First-principles data

When K$_{5}$Te$_{3}$ [I4/mcm] is calculated with PBE, the volume per atom is 42.1 Å3/atom. When K5Te3 (I4/m) is measured, the volume is 37.56 Å³/atom (diffraction). When Rb2Pb2O3 [I213] is calculated with r2SCAN+rVV10, the bulk modulus is 26 GPa. We ran r2SCAN+rVV10 on TcCl4 [I4/mmm] and found that its formation enthalpy is -0.79 eV atom⁻¹. We ran PBE on antifluorite rubidium telluride [Fm$\bar{3}$m] and found that its volume per atom is 53.0 Å3/atom. When LaRuSi [P4/nmm] is calculated with r2SCAN, the volume per atom is 21.6 Å3/atom. When it is measured, the volume is 20.92 Å³/atom (diffraction). When AlV(OH)$_{6}$ [P1] is calculated with r2SCAN+U+rVV10 (remark: the magnetic order is undecided), the net spin moment is 0.14 Bohr magnetons per atom. When Heusler Ru2TiAl [Fm-3m] is calculated with PBE, the formation enthalpy is -0.74 eV atom⁻¹. When PrNiO$_{3}$ [Pnma] is calculated with r2SCAN+U, the volume per atom is 11.3 Å3/atom. In experiments on PrNiO3 (Pnma), the volume is 11.08 Å³/atom (diffraction).